Computed values

When ordered Hf0.6Ti0.4N (I4/mmm) is calculated with DFT-PBE, the cell volume per atom is 11 Å³ per atom.
When 39R-SiC (under biaxial strain of +1.5% in the (0001) plane) is calculated with DFT-PBEsol, the cell volume per atom is 11 Å³ per atom. In experiments on unstrained SiC (P3m1), the volume is 10.34 Å³/atom (diffraction).
We ran DFT-PBEsol on Ni9PdFeMn (Amm2) and found that its cell volume per atom is 11 Å³ per atom.
When Sn2GeC (P3m1) is calculated with SevenNet-l3i5 (machine-learned potential), the cell volume per atom is 23 Å³ per atom.
We ran r²SCAN+D3(BJ) on ordered W0.25Mo0.75S1.5Se0.5 (Cm) (at a pressure of 6 GPa) and found that its cell volume per atom is 17 Å³ per atom.
When ZnNa6Sb2 (C2/m) is calculated with DFT-PBEsol, the cell volume per atom is 28 Å³ per atom.
When ordered BaZr0.5Ti0.5O3 (Fm-3m) is calculated with DFT-PBEsol, the cell volume per atom is 14 Å³ per atom.
We ran PET-OMat-S+D3(BJ) (machine-learned potential) on Bi5SbSe2Te7 (P3m1) and found that its cell volume per atom is 32 Å³ per atom.
When Pd4Co2Si3 (Amm2) (no spin) is calculated with DFT-PBE, the cell volume per atom is 13 Å³ per atom.
When ordered W0.5Mo0.5GeSi (Amm2) (under biaxial strain of +1% in the (001) plane) is calculated with DFT (r2SCAN), the cell volume per atom is 14 Å³ per atom.
We ran PET-MAD-S 1.6 (machine-learned potential) on B3ScAl2N6 (P31m) and found that its cell volume per atom is 9 Å³ per atom.
When ordered Ba0.5Sr0.5PbO3 (P4/mmm) is calculated with DFT-PBE, the cell volume per atom is 16 Å³ per atom.
We ran MACE-MPA-0 (machine-learned potential) on ordered Hf0.5Zr0.5O2 (C2/m) and found that its cell volume per atom is 15 Å³ per atom.
When InCuTe2 (R-3m) is calculated with DFT-PBEsol, the cell volume per atom is 24 Å³ per atom. As measured, InCuTe2 (I-42d) has a volume of 29.33 Å³/atom (diffraction).
When rock-salt PbTe (Fm-3m) is calculated with DFT-PBE, the cell volume per atom is 36 Å³ per atom. In the lab, PbTe (Fm-3m) shows a volume of 33.61 Å³/atom (298 K, diffraction).
We ran PET-MAD-S 1.6+D3(BJ) (machine-learned potential) on ordered In0.625Ga0.375Se0.75S0.25 (P3m1) and found that its cell volume per atom is 27 Å³ per atom.
When ScLaSb4 (Amm2) is calculated with PET-OMat-S (machine-learned potential), the cell volume per atom is 27 Å³ per atom.
We ran SevenNet-0 (machine-learned potential) on NiLaSi2 (Cmcm) and found that its cell volume per atom is 18 Å³ per atom.
When half-Heusler CoNbSb (under biaxial strain of +2.4% in the (001) plane) is calculated with vdW-DF2, the cell volume per atom is 20 Å³ per atom.
We ran SevenNet-l3i5 (machine-learned potential) on NiZrP (P-62m) and found that its cell volume per atom is 14 Å³ per atom.
When In2NAs (R3m) (under biaxial strain of -1% in the (0001) plane) is calculated with DFT (r2SCAN), the cell volume per atom is 21 Å³ per atom.
When ordered Ga0.75Al0.25P0.5As0.5 (Cm) is calculated with PET-OMat-S (machine-learned potential), the cell volume per atom is 22 Å³ per atom.
When body-centered cubic Co is calculated with DFT-PBE, the cell volume per atom is 11 Å³ per atom. As measured, Co (Fm-3m) has a volume of 11.13 Å³/atom (291 K, diffraction).
When ordered Sr0.5Ca0.5TiO3 (Pmm2) is calculated with MACE-MPA-0 (machine-learned potential), the cell volume per atom is 12 Å³ per atom.
When MgPbCSe (R3m) is calculated with MACE-MPA-0 (machine-learned potential), the cell volume per atom is 24 Å³ per atom.
We ran DFT-PBEsol on HfGeO4 (P4/mmm) and found that its cell volume per atom is 10 Å³ per atom. Experimentally, HfGeO4 (I41/a) has a volume of 10.34 Å³/atom (diffraction).
When ordered Ga2P0.5Sb0.5Bi (I-42m) (at a pressure of 0.5 GPa) is calculated with DFT (r2SCAN), the cell volume per atom is 28 Å³ per atom.
We ran DFT-PBEsol on WHfCN (P3m1) (+1.5% uniaxial strain parallel to [0001]) and found that its cell volume per atom is 11 Å³ per atom.
When 3R-TaSe2 is calculated with DFT (LDA), the cell volume per atom is 21 Å³ per atom. In experiments on TaSe2 (P63/mmc), the volume is 21.75 Å³/atom (diffraction).
We ran PET-MAD-S 1.6+D3(BJ) (machine-learned potential) on ordered MgS0.5Te0.5 (P3m1) and found that its cell volume per atom is 27 Å³ per atom.
We ran DFT-PBE on Ga2ZnSe2Te2 (C2) and found that its cell volume per atom is 29 Å³ per atom.
We ran DFT-PBE on AgTa (Cmmm) and found that its cell volume per atom is 18 Å³ per atom.